Computed values

Formula  Symmetry  Case  measured  Functional  Result
LiDyW2O8  P2/c  -  -  HSE  atomic volume 12.2 Å³ per atom
KMgAs  P4/nmm  -  -  HISS  band gap calculated with HISS 2.29 eV; offset of the lowest direct gap above the band gap calculated with HISS 0.03 eV
InAsTe₃  P2₁/m, No. 11  -  -  r²SCAN+rVV10  density ρ 6.32 g cm⁻³; energy relative to competing phases 25 meV/atom; cohesive energy E_c 2.84 eV per atom
(101̄1)-oriented Hf₂SnC MAX phase surface  -  -  -  r²SCAN  surface energy γ 1.85 J/m²
SrMnTeO6  P312  -  -  HSE  theoretical min. direct gap 4.36 eV; theoretical band gap in the presence of spin-orbit coupling 4.34 eV
Cu₂CdSnSeS₃  Cm, No. 8  -  -  r²SCAN  total magnetic moment per atom 0.00 μB per atom
ordered Hg₀.₂₅Cd₀.₇₅Se  P4̄3m, No. 215  -  -  r²SCAN+rVV10  density ρ 6.21 g cm⁻³; energy relative to competing phases 9 meV/atom; cohesive energy E_c 2.54 eV per atom
SrIn₂O₄  P2₁/c, No. 14  -  -  r²SCAN  phonon MFP at 50% of cumulative κ_L at 300 K from the Boltzmann transport equation with r2SCAN 4.6 nm; τ_4ph⁻¹/τ_tot⁻¹ for heat-carrying modes (r2SCAN-BTE, T = 300 K) 25.7 %
CsCu₃TiSe₄  P2₁/m, No. 11  -  -  Boltzmann transport at a constant relaxation time (r²SCAN's bands fitted to HSE06's, with spin-orbit coupling)  hole transport effective mass at 600 K and a carrier density of 10²¹ cm⁻³ 1.28 m_0; p-type Seebeck coefficient S (CRTA, p = 10²¹ cm⁻³, T = 600 K) 63 uV/K; best-to-worst-axis S²σ ratio at 600 K, at the electron concentration that maximises the best-axis S²σ 5.8; p-type PF_best/PF_worst at 600 K and the optimal doping for the best axis 36.9; N_v*K* (n-type, n = 10²¹ cm⁻³, T = 600 K) 0.7; complexity factor N_v*K* for p-type doping of 10²¹ carriers/cm³ at 600 K 0.8
cubic pyrochlore Ca₂Nb₂O₇  -  -  Ca2Nb2O7 (phase not stated): density 4.39 g/cm³  HSE  theoretical min. direct gap 3.05 eV; density ρ 4.45 g cm⁻³; energy relative to competing phases 39 meV/atom
CaLaMgTaO₆  P2₁, No. 4  -  -  HSE  theoretical E_g 6.03 eV
YNi3Si2  Imma  -  -  r²SCAN  avg. imaginary dielectric constant from band-to-band transitions (800–2500 nm) 25.9; average C_abs/V of a small sphere in water (λ = 700–1350 nm) 9.7 μm² per μm³; average C_abs/V of a small sphere in water (λ = 400–700 nm) 14.0 μm² per μm³
Cs2Bi8Se13  P21/m  -  -  r²SCAN+rVV10 with the gap of HSE06, with independent particles  film extinction coefficient at 193 nm 1.34; film refractive index at 193 nm 0.97
Cu₂B₂SeS₃  C2, No. 5  -  -  r²SCAN+rVV10  total magnetic moment per atom 0.00 μB per atom
AgBi₂Se₃Cl  C2/m, No. 12  -  AgBi2Se3Cl (P21/m): volume 25.25 Å³/atom (diffraction)  r²SCAN+rVV10  atomic volume 26.9 Å³ per atom
gray As  R3̄m, No. 166  -  bulk modulus 59 GPa  LDA  bulk modulus B 61 GPa
chalcopyrite CuGaTe2  I-42d  temperature: 600, bands: hse06, doping: 19  -  Boltzmann transport at a constant relaxation time (r²SCAN's bands fitted to HSE06's, with spin-orbit coupling)  CRTA Seebeck coefficient α at n_h = 10¹⁹ cm⁻³ and T = 600 K 329 uV/K; conductivity mass of holes (p = 10¹⁹ cm⁻³, T = 600 K) 0.43 m_0; hole Fermi-surface complexity factor (carrier density 10¹⁹ cm⁻³, T = 600 K) 1.8; maximum p-type power factor at 600 K (τ = 10 fs) 15.4 μW/(cm K²); maximum p-type power factor along the best axis at 600 K (τ = 10 fs) 15.5 μW/(cm K²); p-type PF_best/PF_worst at 600 K and the optimal doping for the best axis 1.0
Gd₃Ir₇B₂  R3̄m, No. 166  -  -  r²SCAN  atomic volume 15.8 Å³ per atom
Cd₂Mn₃O₈  C2/m, No. 12  gap: G0W0, wavelength: 365, period: 100, width: 30, height: 150  -  r²SCAN+U with the gap of VASP's G₀W₀@r²SCAN, with independent particles  film refractive index at 365 nm 2.90; film extinction coefficient at 365 nm 0.11
YMoN₃  Pna2₁, No. 33  -  -  r²SCAN+rVV10  atomic volume 12.1 Å³ per atom
Gd3InO6  Ia-3  -  -  HSE  theoretical E_g 3.67 eV
IrAl3  P63/mmc  -  -  r²SCAN  bulk modulus B 165 GPa
Na₂HgSnSe₄  I4̄, No. 82  -  -  r²SCAN+rVV10  modulus of rigidity 5 GPa; Young's modulus 14 GPa
CdZn3Se4  P-43m  gap: G0W0, wavelength: 532, pitch: 239, height: 266  -  Meep, on r²SCAN+rVV10 with the gap of G₀W₀@r²SCAN  metalens zone efficiency at 532 nm 67.5 %